{"formula": "PdCu2In2", "sg": "R-3m", "xc": "DFT (PBEsol)", "volume [Å³/atom]": 16}
{"formula": "Cd2CoPtN", "sg": "P4/mmm", "xc": "HSEsol", "volume [Å³/atom]": 15}
{"formula": "Ti3Ir2NiIn2Si", "sg": "Amm2", "case": "55% unlike-species pairs, Pm ordering", "xc": "DFT (PBEsol)", "volume [Å³/atom]": 15}
{"formula": "Ti2MoGe2Si4", "sg": "C222", "case": "+1.5% biaxial strain in the (100) plane", "xc": "PET-OMAD-S (machine-learned potential)", "volume [Å³/atom]": 14}
{"formula": "CaRuNi3O8", "sg": "R-3m", "xc": "DFT (PBEsol)", "remark": "doubtful", "volume [Å³/atom]": 12}
{"formula": "PdNiGe2", "sg": "P21/m", "case": "at 3 GPa", "xc": "DFT (PBEsol)", "volume [Å³/atom]": 14}
{"formula": "NbSi3C2Ge2", "sg": "P-4m2", "xc": "vdW-DF2", "volume [Å³/atom]": 16}
{"formula": "Sr2Mo2CP2", "sg": "C2/m", "case": "+2% equibiaxial strain in (100)", "xc": "DFT (PBEsol)", "volume [Å³/atom]": 20}
{"formula": "In3Ga4AlAs8", "sg": "Pm", "case": "+2% biaxial strain in the (010) plane", "xc": "PET-OMat-S (machine-learned potential)", "volume [Å³/atom]": 27}
{"formula": "Hg3BeS2Se2", "sg": "Cmm2", "xc": "HSE06 hybrid DFT", "volume [Å³/atom]": 24}
{"formula": "In3GaP3Sb", "sg": "Cm", "xc": "r2SCAN meta-GGA", "volume [Å³/atom]": 26}
{"formula": "Ga6AsP5", "sg": "C222", "case": "+1.6% uniaxial strain parallel to [010]", "xc": "r2SCAN meta-GGA", "volume [Å³/atom]": 21}
{"formula": "CaAuZn3", "sg": "I4mm", "xc": "HSE06 hybrid DFT", "volume [Å³/atom]": 20}
{"formula": "In5GaAs3Sb3", "sg": "Pmm2", "case": "-0.75% equibiaxial strain in (100)", "xc": "PET-OMat-S (machine-learned potential)", "volume [Å³/atom]": 32}
{"formula": "C8H20Cu2I2N4S4", "sg": "P-1", "case": "-0.75% equibiaxial strain in (010)", "xc": "r²SCAN+D3(BJ)", "volume [Å³/atom]": 12, "experimental value": "unstrained C8H20Cu2I2N4S4 (P-1): volume = 12.75 Å³/atom (296 K, diffraction)"}
{"formula": "Cr2NiSn3", "sg": "Cmmm", "xc": "PET-OMat-S (machine-learned potential)", "volume [Å³/atom]": 19}
{"formula": "C4H6N4O3Se2", "sg": "P-1", "case": "-2.4% equibiaxial strain in (100)", "xc": "r²SCAN+D3(BJ)", "volume [Å³/atom]": 11}
{"formula": "delta′-dititanium nitride", "xc": "GFN1-xTB (tight binding)", "volume [Å³/atom]": 12, "experimental value": "volume = 12.58 Å³/atom (diffraction)"}
{"formula": "Sr3Cd2P4", "sg": "C2/m", "xc": "PET-MAD-S 1.6 (machine-learned potential)", "volume [Å³/atom]": 25}
{"formula": "C5H5NO3S", "sg": "P21/c", "case": "at 6 GPa", "xc": "HSE06+D3(BJ)", "volume [Å³/atom]": 8, "experimental value": "C5H5NO3S (P21/c) at ambient pressure: volume = 10.26 Å³/atom (298 K, diffraction)"}
{"formula": "ordered Sn0.5Ge3.5C", "sg": "I-4m2", "case": "+0.75% uniaxial strain parallel to [100]", "xc": "GFN1-xTB (tight binding)", "volume [Å³/atom]": 20}
{"formula": "Zr3Ir2Cu", "sg": "Cmmm", "xc": "r2SCAN meta-GGA", "volume [Å³/atom]": 18}
{"formula": "ordered Zr0.5Ti0.5Se1.5Te0.5", "sg": "Cm", "case": "at p = 3 GPa", "xc": "r²SCAN+rVV10", "volume [Å³/atom]": 24}
{"formula": "Y4Au3Zn", "sg": "P4/mmm", "case": "-1% equibiaxial strain in (001)", "xc": "DFT (PBEsol)", "volume [Å³/atom]": 22}
{"formula": "La2Pd4Al3Si", "sg": "P-4m2", "xc": "r2SCAN meta-GGA", "volume [Å³/atom]": 19}
{"formula": "CuPbS3", "sg": "P21/m", "xc": "r²SCAN+rVV10", "remark": "doubtful: the cell's symmetry or starting geometry may have kept it from a lower structure", "volume [Å³/atom]": 25}
{"formula": "HfSi6C3Ge4", "sg": "R3m", "xc": "r2SCAN meta-GGA", "volume [Å³/atom]": 17}
{"formula": "ordered TiMoS0.5Se3.5", "sg": "P3m1", "xc": "r²SCAN+D3(BJ)", "volume [Å³/atom]": 21}
{"formula": "HfNb3O8", "sg": "R-3m", "case": "-1% equibiaxial strain in (0001)", "xc": "DFT (PBEsol)", "volume [Å³/atom]": 10}
{"formula": "BiInF6", "sg": "P-3", "xc": "HSE06 hybrid DFT", "remark": "doubtful: it relaxed to a cell whose proportions differ from the given one's by over 8%", "volume [Å³/atom]": 19}
{"formula": "MoIrCo5Al", "sg": "Amm2", "xc": "MACE-MPA-0 (machine-learned potential)", "volume [Å³/atom]": 12}
{"formula": "RuRhP", "sg": "F-43m", "xc": "DFT-LDA", "volume [Å³/atom]": 14}